1. triiron silicide (#123): r²SCAN calculated energy band gap 0.0 eV; vs experiment: Fe3Si (Fm-3m): band gap = 0 eV (metallic, no gap)
2. Sr2Rh3Ga (#166): r²SCAN calculated energy band gap 0.0 eV
3. ZnIn2SnP4 (#82): r²SCAN calculated energy band gap 1.1 eV
4. K2MnSe2 (#72): HSE06 calculated energy band gap 3.3 eV
5. bismuth orthoniobate (#52): HSE06+D3 calculated energy band gap 4.3 eV; vs experiment: band gap = 3.08 eV (powder, diffuse reflectance)
6. Zr2Ni3 (#63): r²SCAN calculated energy band gap 0.0 eV
7. ZnInON (#29): HSE06 calculated energy band gap 1.3 eV
8. Bi2WO6 (Aea2): HSE06 calculated energy band gap 3.1 eV
9. Ag2BeSnTe4 (#121): HSE06 calculated energy band gap 0.3 eV
10. TlAgS (#62): r²SCAN calculated energy band gap 0.7 eV
11. tribarium silicate (#140): r2SCAN0 calculated energy band gap 6.0 eV
12. Ce2Sb (#139): r²SCAN calculated energy band gap 0.0 eV
13. Ti2FeSi2 (#12): r2SCAN+rVV10 calculated energy band gap 0.0 eV
14. CdBi2 (I4122): HSE06 calculated energy band gap 0.0 eV
15. La3SbO3 (#12): HSE06 calculated energy band gap 1.3 eV
16. half-Heusler hafnium nickel stannide (#216): HSE06 calculated energy band gap 0.5 eV; vs experiment: band gap = 0.22 eV (half-Heusler, approximate, undoped)
17. zinc-blende boron monoarsenide: DD-r2SCANH with spin-orbit coupling calculated energy band gap 1.8 eV; vs experiment: band gap = 1.83 eV (zincblende, single crystal, UV-Vis transmission)
18. osmium sesquisilicide (#60): HSE06 calculated energy band gap 1.4 eV; vs experiment: band gap = 2.3 eV (orthorhombic)
19. ordered AgIn0.5Ga0.5O2 (#166): HSE06 calculated energy band gap 1.7 eV
20. Ra3Lu4O9 (#148): r²SCAN calculated energy band gap 3.6 eV
21. LaZnSbO (#129): HSE06 calculated energy band gap 0.6 eV
22. CeTa2O6 (#123): HSE06 calculated energy band gap 0.0 eV
23. beta-strontium carbodiimide (#166): DD-r2SCANH with spin-orbit coupling calculated energy band gap 5.8 eV
24. Pb7SnTe8 (Fm-3m): r2SCAN+rVV10 (remark: without spin-orbit coupling) calculated energy band gap 0.6 eV
25. AlGeSe3 (#162): HSE06 calculated energy band gap 2.0 eV
26. Cs2Ag2F5 (#123): HSE06 calculated energy band gap 0.0 eV
27. ScB3O6 (#72): HSE06 calculated energy band gap 5.9 eV
28. CaRhO3 (Cmcm): r²SCAN calculated energy band gap 0.0 eV
29. Ho2MgGeO6 (P21/c): HSE06 (remark: 4f levels left out) calculated energy band gap 6.7 eV
30. Al2CS (#164): TASK calculated energy band gap 3.6 eV
31. CaCu2Sn2 (#12): r2SCAN+rVV10 calculated energy band gap 0.0 eV
32. AgSc5S8 (#216): r²SCAN calculated energy band gap 1.7 eV